{"compound": "ordered ZnSe₀.₅S₀.₅", "space_group": "No. 129", "system": "2:2 superlattice", "method": "v2-sregTM", "D(E) averaged from about 0.4 eV below to about 0.4 eV above EF [states/eV per atom]": 0.228}
{"compound": "hcp Ag", "method": "DFT (r2SCAN)", "lattice parameter a [Å]": 2.908, "c-axis length [Å]": 4.735, "crystal density [g/cm³]": 10.33, "mean nearest-neighbour distance [Å]": 2.902, "avg. distance from Ag to its 12 NNs [Å]": 2.905, "experiment": "a = 2.93, c = 4.79 Å (diffraction); Ag (phase not stated): density = 10.5 g/cm³ (293 K, cubic)"}